First-principles data

HSE06 run on quartz-type BAsO4 (P3121) finished: ΔEf = -1.72 eV atom⁻¹
r2SCAN+U run on Mn2FeNbO6 (R3) finished: ΔEf = -2.30 eV atom⁻¹
PBE run on HfSi (Pm-3m) finished: ΔEf = -0.24 eV atom⁻¹ [expt.: HfSi (Pnma): formation enthalpy = -142.26 kJ/mol]
r2SCAN+rVV10 run on PbU2O4Cl4 (P2_1/m) finished: ΔEf = -2.63 eV atom⁻¹
r2SCAN+rVV10 run on Hf4Nb2O13 (P1) finished: ΔEf = -3.39 eV atom⁻¹
r2SCAN+rVV10 run on LiYTe2 (I4_1/amd) finished: ΔEf = -1.51 eV atom⁻¹
r²SCAN run on MnNi2Zn2 (P4/m) finished: ΔEf = -0.23 eV atom⁻¹
vdW-DF3-opt2 run on Hg2HfI6 (P1) finished: ΔEf = -0.54 eV atom⁻¹
r²SCAN run on Ti2VSi6 (Cmcm) finished: ΔEf = -0.45 eV atom⁻¹
r2SCAN+U+rVV10 run on gamma-FeO(OH) (Cmc2_1) finished: ΔEf = -1.46 eV atom⁻¹ [expt.: formation enthalpy = -549.6 kJ/mol (at 298 K, by acid-solution calorimetry)]
r²SCAN run on In2S3 (C2/m) finished: ΔEf = -0.74 eV atom⁻¹ [expt.: In2S3 (I41/amd): formation enthalpy = -355.6 kJ/mol (298 K)]
r²SCAN run on alpha-CsSnBr3 finished: ΔEf = -1.36 eV atom⁻¹
r2SCAN+D4 run on BiF5 (P4/nbm) finished: ΔEf = -1.73 eV atom⁻¹
r²SCAN run on ScBe2 (P6/mmm) finished: ΔEf = -0.05 eV atom⁻¹
r²SCAN run on Pd(BF4)F (P2_1) finished: ΔEf = -2.31 eV atom⁻¹
r2SCAN+U run on CsNiAsO4 (R-3) finished: ΔEf = -1.66 eV atom⁻¹
HSE06 run on KTaSe3 (Cmc2_1) finished: ΔEf = -1.06 eV atom⁻¹
r2SCAN+rVV10 run on RhTe6Br3 (R-3c) finished: ΔEf = -0.35 eV atom⁻¹
r2SCAN+rVV10 run on ThGeTe4 (Cmc21) finished: ΔEf = -0.75 eV atom⁻¹
r²SCAN run on RbMgH3 (P63/mmc) finished: ΔEf = -0.33 eV atom⁻¹
r²SCAN run on Mn4SnAs3 (Pmmn) finished: ΔEf = -0.34 eV atom⁻¹
PBE run on AgVP2Se6 (C2) finished: ΔEf = -0.27 eV atom⁻¹
r²SCAN run on YFeO3 (R3c) finished: ΔEf = -2.76 eV atom⁻¹
r²SCAN run on Sr2Rh5B4 (Fmmm) finished: ΔEf = -0.64 eV atom⁻¹